La2Ir (space group Pnma) was studied in r2SCAN, where its interband imaginary permittivity ε″ at 3 eV equals 16 and its interband imaginary permittivity ε″ at 5 eV equals 9.0.
Within r2SCAN, Zr10CoSb5 (space group I422) is found to have a μ_0M of 0.052 T and a spin polarization P at the Fermi energy of 5 %.
BiHgOS (space group C2) was studied in r2SCAN, where its electron density-of-states effective mass equals 0.99 m₀, its effective density of states in the conduction band at room temperature equals 2.5e+19 per cm³, its gap to the next-higher conduction band equals 0.37 eV, its effective mass of holes equals 1.6 m₀, its m*_DOS,h equals 6.7 m₀ and its N_v at room temperature equals 4.4e+20 per cm³.
Within HSE06, V7(PO4)6 (space group P-1) is found to have a computed minimum direct energy gap of 1.29 eV.
lonsdaleite-type elemental tin was studied in r2SCAN, where its occupation n_5s per Sn atom equals 1.4, its E_F-referenced center of mass of the occupied Sn 5s partial DOS equals -7.90 eV, its occupation n_5p per Sn atom equals 2.6 and its E_F-referenced center of mass of the occupied Sn 5p partial DOS equals -3.03 eV.
Ga4SnO8 (space group C2/m) was studied in r2SCAN, where its mean atoms-in-molecules (AIM) basin volume for Ga equals 7.9 Å3, its mean atoms-in-molecules (AIM) basin volume for Sn equals 9.7 Å3 and its mean atoms-in-molecules (AIM) basin volume for O equals 13.5 Å3.
Within r²SCAN+rVV10, HgMnTe2 (space group R3m) is found to have a plasma frequency of 3.47 eV, a Fermi velocity v_F (rms) of 5.57 ×10⁵ m/s, a resistivity–mean free path product (ρλ) of 24.4 ×10⁻¹⁶ Ω m², a lowest free-carrier plasma energy of 3.33 eV, a largest principal value of ω_p of 3.54 eV and a ρ × λ (best axis) of 23.4 ×10⁻¹⁶ Ω m².
Within r2SCAN, NdHg2 (space group P6/mmm) is found to have a mean atomic volume of 25.3 Å³ per atom. Experiment gives NdHg2 (P-3m1) a volume of 24.44 Å³/atom (diffraction).
Ti4Rh3Pd2 (space group C2/m) was studied in r2SCAN, where its occupation n_3d per Ti atom equals 2.8, its E_F-referenced center of mass of the occupied Ti 3d partial DOS equals -2.39 eV, its occupation n_4d per Rh atom equals 8.3, its E_F-referenced center of mass of the occupied Rh 4d partial DOS equals -3.00 eV, its occupation n_4d per Pd atom equals 9.2 and its E_F-referenced center of mass of the occupied Pd 4d partial DOS equals -4.02 eV.
Within r²SCAN+rVV10, C14H12F3NO4 (space group P-1) is found to have an electron density-of-states effective mass of 9.1 m₀, an effective density of states in the conduction band at room temperature of 6.9e+20 per cm³, a gap to the next-higher conduction band of 0.08 eV, an effective mass of holes of 16 m₀, a m*_DOS,h of 7.7 m₀ and a N_v at room temperature of 5.4e+20 per cm³.
Within r²SCAN+U+rVV10, CsZn2CrBr8 (space group R-3) is found to have a magnetization M of 0.25 Bohr magnetons per atom.
Ta4ZnGeC2 (space group P-6m2) was studied in r2SCAN, where its volume-normalised absorption cross-section of a small spherical particle in water over 400–700 nm equals 14 μm²/μm³ and its volume-normalised absorption cross-section of a small spherical particle in water over 700–1350 nm equals 4.7 μm²/μm³.